According to r2SCAN meta-GGA, PtPd₂Ga in P4/mmm, no. 123 has an average volume per atom of 14.7 Å³ per atom. At the OFR2 level, GeP in I4mm, no. 107 (on the lattice of SnP) shows a calculated E_g of 0.00 eV. As measured, unstrained GeP (C2/m) has a band gap of 0.9 eV. At the PET-MAD-S 1.6 (machine-learned potential) level, LiSe₂ in P2₁/c, no. 14 (remark: without LO-TO splitting) shows a top zone-centre optical mode of 356 cm^-1. According to r2SCAN+rVV10, Mn₂Co₃Al in Cmmm, no. 65 (+0.75% biaxial strain in the (100) plane) has a density of states within about 0.2 eV of the Fermi energy of 0.430 states/eV per atom, a spin polarisation in the vicinity of the Fermi level of 57.12 %, a maximum spin magnetic moment on a single atom of 3.006 Bohr magnetons, an E(ε) − E(0) of 1.810 meV per atom and a mean in-plane normal stress in the tension-positive convention of 3.240 GPa. According to WC, ScFe₂In in Fm-3m, no. 225 has a net magnetization of 0.79 μB/atom. At the HSE06 hybrid DFT level, LaNiGe2Sn in I4mm shows a compression modulus of 90 GPa. According to r2SCAN+SOC, Na₂ThAu₂Se₄ in C2/m, no. 12 (remark: doubtful: it includes the strain energy of another functional's geometry) has an enthalpy of formation of -1.10 eV atom⁻¹. According to r2SCAN+D3(BJ)-ATM, Na2Cu2HfTe4 in C2/m has a density of states within about 0.2 eV of the Fermi energy of 0.090 states/eV per atom.